{"formula": "Zr8Al2C3N3", "sg": "P-3m1, trigonal", "xc": "PBE", "remark": "doubtful", "atomic volume [Å3/atom]": 14.7}
{"formula": "rutile titanium dioxide", "sg": "P42/mnm, tetragonal", "xc": "PBE+D3(BJ)-ATM", "atomic volume [Å3/atom]": 10.5, "experiment": "volume = 10.41 Å³/atom (diffraction)"}
{"formula": "Sc2InN3", "sg": "P-3m1, trigonal", "xc": "PBEsol", "atomic volume [Å3/atom]": 11.6}
{"formula": "Au2NiSn", "sg": "Fm-3m, cubic", "xc": "LDA", "atomic volume [Å3/atom]": 16.0}
{"formula": "Ti2CdSi", "sg": "I4/mmm, tetragonal", "xc": "PBEsol", "atomic volume [Å3/atom]": 15.9}
{"formula": "39R-SiC", "sg": "R3m", "case": "-1.5% biaxial strain in the (11-20) plane", "xc": "EDIP (force field)", "atomic volume [Å3/atom]": 10.2, "experiment": "unstrained SiC (P3m1): volume = 10.35 Å³/atom (diffraction)"}
{"formula": "ordered InP0.75As0.25", "sg": "Cm, monoclinic", "case": "ε_biax = -1% in the (010) plane", "xc": "PET-OMAD-S (machine-learned potential)", "atomic volume [Å3/atom]": 25.7}
{"formula": "ordered Ge1.5Si1.5N4", "sg": "P-6, hexagonal", "xc": "PET-MAD-S 1.6+D3(BJ) (machine-learned potential)", "atomic volume [Å3/atom]": 11.2}
{"formula": "ordered HgS0.6Se0.4", "sg": "R3m, rhombohedral", "xc": "LDA", "atomic volume [Å3/atom]": 26.1}
{"formula": "ordered InSe0.5S0.5", "sg": "P-6m2, hexagonal", "case": "ε_biax = -2% in the (0001) plane", "xc": "vdW-DF-C09", "atomic volume [Å3/atom]": 26.8}
{"formula": "ordered HgS0.5Te0.5", "sg": "P3m1, trigonal", "xc": "PET-OMat-S (machine-learned potential)", "atomic volume [Å3/atom]": 31.9}
{"formula": "ordered Hf0.75Zr0.25O2", "sg": "Pmm2, orthorhombic", "case": "ε_biax = -0.8% in the (001) plane", "xc": "PET-OMat-S (machine-learned potential)", "atomic volume [Å3/atom]": 11.2}